DFT results

G0W0 with spin-orbit coupling predicts that Sr6N3Cl2F (P-3m1) has a calculated E_gap of 3.16 eV.

HSEsol predicts that Bi6O8S (R-3) has a calculated E_gap of 2.86 eV.

Measurements on YCuOSe (P4/nmm) find a band gap of 2.58 eV (tetragonal layered LaCuOS-type, powder, diffuse reflectance). r²SCAN predicts that YCuOSe (P4/nmm) has a calculated E_gap of 1.77 eV.

r2SCAN+rVV10 predicts that LaGaSe2 (Pm) has a calculated E_gap of 0.74 eV.

r²SCAN predicts that Sr2Fe2OSe2F2 (I4/mmm) has a calculated E_gap of 0.64 eV.

HSE06 gives CdInPS (R3m) a calculated E_gap of 1.58 eV.

HSE06 gives Bi31MnO32Se16 (P4mm) a calculated E_gap of 1.16 eV.

HSE06 predicts that K2Cu2SnTe4 (Ibam) has a calculated E_gap of 1.02 eV.

In the lab, AgInS2 (I-42d) shows a band gap of 1.9 eV (chalcopyrite, direct, at unspecified low temperature, electroreflectance). HSE06+D3 predicts that chalcopyrite AgInS2 (I-42d) has a calculated E_gap of 1.56 eV.

HSE06 gives Ba2SiTe4 (P21/m) a calculated E_gap of 1.84 eV.

r2SCANh predicts that Zn15SnGe16As8P24 (P1) has a calculated E_gap of 0.70 eV.

HSE06 predicts that Na2HoWO4(PO4) (Ibca) (remark: 4f levels left out) has a calculated E_gap of 6.47 eV.

r2SCAN+rVV10 gives RbLaI4 (C2/c) a calculated E_gap of 3.31 eV.

HSE06 gives Hf4ZrN4 (I4/m) a calculated E_gap of 0.00 eV.

HSE06 predicts that LuTa3O9 (P21/m) has a calculated E_gap of 4.96 eV.

r2SCAN+U predicts that MgV4O10 (P-1) has a calculated E_gap of 1.33 eV.